Calculated properties

With HSE06+D3, we obtain for MgGa2Se4 (R-3m) a calculated band gap of 1.32 eV. When MgGa2Se4 (R-3m) is measured, the band gap is 2.2 eV (290 K, optical absorption).

With BLYP, we obtain for Pb4 Sn1 Te5 (#166) (remark: doubtful: it includes the strain energy of another functional's geometry) a formation energy per atom of -0.39 eV/atom.

Calculations on ordered SrAg3Al0.5Ga1.5 (#187) with r2SCAN yield an atomic volume of 20.7 A^3/atom.

With SevenNet-l3i5 (machine-learned potential), we obtain for Hf2GeN (P63/mmc) (+1.2% biaxial strain in the (0001) plane) an atomic volume of 15.3 A^3/atom.

Calculations on Al3 Pt2 (#139) (cell parameters taken from Co2Al3) with HSE06 yield a calculated band gap of 0.00 eV.

With PET-OMAD-S (machine-learned potential), we obtain for Al1 Cl6 Cs2 Li1 (#225) a frequency of the lowest Γ-point optical mode (negative values denote imaginary frequencies) of 59.10 cm^-1.

Calculations on Cu2 V3 (#139) (9 GPa) with HSE06 yield a calculated band gap of 0.00 eV.

With WC, we obtain for Ni4 Pt1 (#87) a magnetic moment per atom of 0.58 μ_B/atom.